DFT (PBEsol) run on CrOCl, sheet finished: E_vac − E_CBM = 4.88 eV
HSE06@PBE run on GeP (C2/m, no. 12), sheet, layer number N = 1 finished: calculated band gap E_g = 2.34 eV; vs experiment: bulk GeP (C2/m): band gap 0.9 eV
DFT (PBEsol) run on ZrVC2 (R-3m) finished: E_form = -0.63 eV atom⁻¹
DFT (PBE) run on In₃AlGaN₂Sb₃ (Cm, no. 8) finished: DOS within ~0.2 eV of E_F = 0.177 states/eV per atom
DFT (PBE) run on Al(110) slab (Fm3̄m, no. 225), d_slab = 8.5 Å (remark: doubtful: it includes the strain energy of another functional's geometry) finished: specific surface energy = 1.04 J/m^2; vs experiment: Al (fcc, Fm-3m): mean surface energy 1.14 J/m²
DFT (PBEsol) run on YB₂C₂(101) slab (P4/mbm, no. 127), d_slab = 7.3 Å finished: average distance from each atom to its closest neighbor = 1.693 angstrom, distance between the top and bottom atomic planes of the slab = 6.352 angstrom, closest atom–atom distance = 1.496 angstrom
PBEsol+D3(BJ) run on γ′-Cu₃Al(100) slab, d_slab = 4.2 Å (remark: doubtful: it includes the strain energy of another functional's geometry) finished: specific surface energy = 2.24 J/m^2
DFT (PBEsol) run on hexagonal close-packed Re(112̄0) slab, d_slab = 11.0 Å finished: average distance from each atom to its closest neighbor = 2.597 angstrom, distance between the top and bottom atomic planes of the slab = 9.336 angstrom, closest atom–atom distance = 2.534 angstrom
hybrid DFT (HSE06) run on In3AlGa2Se6, sheet (remark: doubtful: it includes the strain energy of another functional's geometry) finished: E_mix (reference: InGaSe₂ and InAlSe₂ sheets of the same type) = -2.718 meV/atom
DFT (PBEsol) run on WMo₃(0001) slab (R3̄m, no. 166), d_slab = 4.5 Å (remark: doubtful) finished: DOS within ~0.2 eV of E_F = 0.674 states/eV per atom
DFT (r2SCAN) run on YCu₂ (Imma, no. 74) finished: DOS within ~0.4 eV of E_F = 0.611 states/eV per atom
PW91 run on Ti₂CN (P4/mmm, no. 123), neutral Ti vacancy defect (next to 4 C and 2 N), 32-atom host supercell, chemical potentials taken from the elemental phases (remark: doubtful: it includes the strain energy of another functional's geometry) finished: formation enthalpy = 6.28 eV
DFT (PBEsol) run on ZrN, (10-10) film, ~8 Å thick, outermost Zr replaced by Nb finished: DOS within ~0.2 eV of E_F = 0.412 states/eV per atom
MACE-MPA-0 (machine-learned potential) run on Bi₃SbTe₆, I incorporated on the Te sublattice (site 3 of 6) in a sheet, 1 in every 12 substituted finished: substitution energy E_sub = -0.37 eV
HSE06@PBE run on HfPt2Se6 (C2/m), sheet, 1 layer finished: E_vac − E_CBM = 4.30 eV
PBE0@PBE run on AgSbBr4 (P2/m) finished: calculated band gap E_g = 3.35 eV
PET-OMat-S (machine-learned potential) run on Ge₃Si₂ (R3̄m, no. 166), neutral antisite Ge on the Si sublattice (next to 4 Ge), 30-atom supercell, Ge-rich conditions finished: formation enthalpy = 0.01 eV
rev-vdW-DF2 run on trigonal GeSb₄Te₇, neutral Te vacancy defect (site 1 of 4), 36-atom host supercell, chemical potentials taken from the elemental phases finished: formation enthalpy = 1.54 eV
WC run on BeZnS₂ (P3m1, no. 156), Cl incorporated on the S sublattice (next to 3 Be and 1 Zn), biaxial ε_∥ = -3% on (0001), doping level 1/18 (remark: doubtful: it includes the strain energy of another functional's geometry) finished: substitution energy E_sub = 2.45 eV
DFT (PBE) run on diamond-cubic Ge(001) slab, hydrogen-terminated film, 10.1 Å thick finished: slab thickness between the outermost non-H nuclei = 8.525 angstrom, minimum pair distance r_min (H atoms omitted) = 2.472 angstrom
DFT (PBE) run on Li₂AgCd (F4̄3m, no. 216) finished: DOS within ~0.2 eV of E_F = 0.362 states/eV per atom, average Fermi velocity = 9.334 10⁵ m/s
DFT (r2SCAN) run on AuCuSn₈(100) slab (C222, no. 21), d_slab = 6.7 Å finished: calculated band gap E_g = 0.00 eV
DFT (PBEsol) run on BaPtSb(112̄0) slab (P6̄m2, no. 187), d_slab = 6.8 Å finished: specific surface energy = 0.86 J/m^2
PBE+D3(BJ) run on Ga₂AlN₂P (P3m1, no. 156), neutral O in an interstitial position, supercell size: 36 atoms finished: DOS within ~0.4 eV of E_F = 0.092 states/eV per atom